* NiCu6Al (space group P4/mmm, no. 123): DFT-PBEsol mean atomic volume 11.5 Å³ per atom
* TaRu3 (space group I4/mmm, no. 139): DFT (r2SCAN) mean atomic volume 14.6 Å³ per atom
* Cu2ZnO4 (space group Fd-3m, no. 227): SevenNet-l3i5 (machine-learned potential) mean atomic volume 10.6 Å³ per atom
* LaCoGa6 (space group P4/mmm): DFT-PBEsol mean atomic volume 17.6 Å³ per atom
* In4GaSb5 (space group I-4): PET-OMat-S (machine-learned potential) mean atomic volume 35.2 Å³ per atom
* Co6Ni2AgAl6 (space group Fmmm, no. 69): DFT-PBEsol mean atomic volume 11.9 Å³ per atom
* C10Br8N2 (space group P21/c, no. 14), pressurized to 1 GPa: r2SCAN+D3(BJ)-ATM mean atomic volume 19.3 Å³ per atom
* Li5Al2 (space group C2/c, no. 15): PET-OMAD-S (machine-learned potential) mean atomic volume 16.7 Å³ per atom
* MoCoCu2 (space group P4/mmm, no. 123): MACE-MPA-0 (machine-learned potential) mean atomic volume 12.7 Å³ per atom
* alpha-NbPt3: PET-OMat-S (machine-learned potential) mean atomic volume 16.0 Å³ per atom; vs measured: NbPt3 (P21/m): volume 15.35 Å³/atom (diffraction)
* LaCuSb2O7Cl (space group P4/mmm, no. 123): DFT-PBEsol mean atomic volume 14.8 Å³ per atom
* MgAl2Se4 (space group P-42m, no. 111), chemically ordered, P-42m: hybrid DFT (HSE06) mean atomic volume 25.3 Å³ per atom